Crystal & Space group & Method & Remark & Atomic volume [Å³ per atom] & lab value \\
\hline
La$_{5}$Si$_{3}$ & I4/mcm, #140 & DFT-LDA & - & 26 & volume = 28.05 Å³/atom (diffraction) \\
CsCu$_{2}$I$_{3}$ & Cmcm, #63 & B3LYP & it relaxed far from the starting structure & 42 & volume = 34.94 Å³/atom (diffraction) \\
Heusler Co2FeGe & Fm-3m & r2SCAN+rVV10 & - & 11 & - \\
barium zinc tungstate & Fm$\bar{3}$m, #225 & GGA-PBEsol & - & 13 & volume = 13.37 Å³/atom (diffraction) \\
VAu$_{2}$ & Cmcm, #63 & BEEF-vdW & - & 17 & volume = 15.93 Å³/atom (diffraction) \\
α-divanadium carbide & - & r2SCAN0 & - & 10 & volume = 10.99 Å³/atom (diffraction) \\
tetragonal potassium azide & I4/mcm, #140 & r2SCANh & - & 16 & volume = 16.62 Å³/atom (diffraction) \\
dithallium tritelluride & Cc, #9 & GGA-PBE & - & 37 & volume = 32.91 Å³/atom (diffraction) \\
FeB-type titanium monosilicide & Pnma, #62 & r2SCAN0 & - & 14 & - \\
AlTi4N3 & P63/mmc & revPBE+D3 & - & 11 & volume = 11.33 Å³/atom (diffraction) \\
chalcopyrite AgFeSe$_{2}$ & - & r2SCANh & - & 24 & - \\
rock-salt LaTe & Fm-3m & r2SCAN+rVV10 & - & 34 & volume = 32.91 Å³/atom (diffraction) \\
LaRh & Cmcm & MACE-MPA-0 (a learned potential that was trained on PBE), at its own relaxed structure and not DFT's & - & 24 & - \\
Sr$_{2}$Si$_{5}$N$_{8}$ & Pmn2$_{1}$, #31 & optB88-vdW & - & 12 & - \\
zinc-blende copper(I) chloride & - & revPBE+D3 & - & 19 & volume = 19.90 Å³/atom (diffraction) \\
chalcopyrite silver indium sulfide & I$\bar{4}$2d, #122 & r2SCAN meta-GGA & - & 25 & volume = 24.16 Å³/atom (diffraction) \\